Q: What does SevenNet-0 (machine-learned potential) give for YTi2N3 [I4/mmm] (P = 6 GPa) (remark: without LO-TO splitting)?
A: The maximum zone-center phonon frequency (no LO-TO splitting) is 545 1/cm.

Task: estimate the SCAN+rVV10 result for γ-magnesium orthosilicate (under biaxial strain of +1% in the (110) plane).
Answer: atomic volume 9.4 Å³/atom
In the lab, unstrained Mg2SiO4 (Fd-3m) shows a volume of 9.36 Å³/atom (diffraction).

Task: estimate the r²SCAN result for Cd2Zn5S7 [R3m].
Answer: E_form -0.92 eV atom⁻¹

Q: What does HSE give for ZnCd4S2Se3 [R3m] (under biaxial strain of -1% in the (0001) plane)?
A: The atomic volume is 26.1 Å³/atom.

Q: What does r²SCAN+rVV10 give for Bi3SbSe3Te3 [R3m]?
A: The E_form is -0.31 eV atom⁻¹.

Task: estimate the PET-MAD-S 1.6 (machine-learned potential) result for MgZnCd2Te4 [Cm] (under biaxial strain of -3% in the (010) plane).
Answer: atomic volume 31.9 Å³/atom

Task: estimate the GGA-PBEsol result for SnY3C [Pm-3m].
Answer: electronic mean free path at T = 300 K 8.283 nm

Q: What does HSE give for InAl3SbAs3 [P3m1] (under biaxial strain of -1.5% in the (10-10) plane)?
A: The lowest zone-centre optic mode frequency (negative when imaginary) is 38.40 1/cm.

Task: estimate the mTASK result for InLaTe2 [R3m].
Answer: computed band-gap energy 1.55 eV

Task: estimate the HSE result for BaAgBr6 [R-3m].
Answer: computed band-gap energy 0.00 eV

Task: estimate the r²SCAN result for Fe6Ni3Si2Ge [Imm2].
Answer: E_form -0.24 eV atom⁻¹

Q: What does HSE give for ScAgGa [P-6m2] (remark: without LO-TO splitting)?
A: The maximum zone-center phonon frequency (no LO-TO splitting) is 210 1/cm.

Task: estimate the HSE result for YRhH6 [R-3m].
Answer: computed Eg^dir 2.986 eV, hole eff. mass (directional harmonic avg.) 0.256 m₀, Voigt–Reuss–Hill shear modulus 49.26 GPa, E_VRH 122.9 GPa, c11 169.5 GPa and c12 43.60 GPa

Q: What does MS0 give for La3ZnCdSn2 [Imm2]?
A: The E_form is -0.69 eV atom⁻¹.

Task: estimate the GGA-PBEsol result for lithium hydrogen selenide [Cc].
Answer: lowest zone-centre optic mode frequency (negative when imaginary) 74.01 1/cm

Q: What does r²SCAN give for ordered Zr0.75Ti0.25Se2 [R-3m] (remark: doubtful: it includes the strain energy of another functional's geometry)?
A: The E_form is -1.49 eV atom⁻¹.

Q: What does PET-MAD-S 1.6 (machine-learned potential) give for HfPdGe [P6_3mc]?
A: The compression modulus is 147 GPa.

Task: estimate the GGA-PBEsol result for In2Au2Ag [P-3m1].
Answer: ρ0λ along c 16.80 10⁻¹⁶ Ω m²

Task: estimate the GGA-PBEsol result for Ti5Ir [Cmmm].
Answer: polycrystalline longitudinal sound velocity 5.375 km s⁻¹, transverse sound velocity vt of the polycrystalline aggregate 2.673 km s⁻¹ and Debye temperature derived from elastic moduli 356.7 K

Task: estimate the GGA-PBEsol result for Sc2GaAlN4 [P3m1].
Answer: hole eff. mass (directional harmonic avg.) 3.176 m₀, Voigt–Reuss–Hill shear modulus 62.86 GPa, E_VRH 167.2 GPa, c11 266.7 GPa and c12 118.1 GPa

Q: What does GGA-PBEsol give for HfCuAg [I4mm]?
A: The atomic volume is 16.3 Å³/atom.

Task: estimate the HSE result for HfTiC [Fmmm] (on the lattice of HfMoC).
Answer: electronic DOS in a window of about ±0.2 eV centered on the Fermi energy 0.387 states/eV per atom

Task: estimate the GGA-PBEsol result for Sc2InS [C2/m].
Answer: electronic DOS in a window of about ±0.4 eV centered on the Fermi energy 0.501 states/eV per atom

Task: estimate the r²SCAN result for Cs2BaMg2S4 [C2/m].
Answer: ⟨dNN⟩ (Ba site, 6-fold coordination) 3.164 Å

Q: What does r²SCAN give for Ta2Al3 [Fdd2]?
A: The atomic volume is 16.0 Å³/atom.

Q: What does GGA-PBEsol give for K2TeBr4I2 [I4/m] (-1.5% biaxial strain in the (001) plane)?
A: The computed band-gap energy is 1.76 eV.

Task: estimate the GGA-PBEsol result for CsRbLi2SnSe4 [P2].
Answer: atomic volume 29.9 Å³/atom

Q: What does r²SCAN+rVV10 give for Co4AlInGaGe [Pmm2]?
A: The magnetic moment per atom is 0.30 μB/atom.

Task: estimate the r²SCAN result for tetragonal hafnia (under biaxial strain of -2.4% in the (100) plane).
Answer: atomic volume 10.8 Å³/atom
When unstrained HfO2 (P21/c) is measured, the volume is 11.53 Å³/atom (diffraction).

Task: estimate the N12 result for Ga3AlP3Sb [R3m].
Answer: computed band-gap energy 0.00 eV

Q: What does GLLB-SC give for Ga2GeSe [I-42d]?
A: The hole eff. mass (directional harmonic avg.) is 0.162 m₀.

Q: What does GGA-PBEsol give for ZrSn2Ga [I4/mmm]?
A: The atomic volume is 21.1 Å³/atom.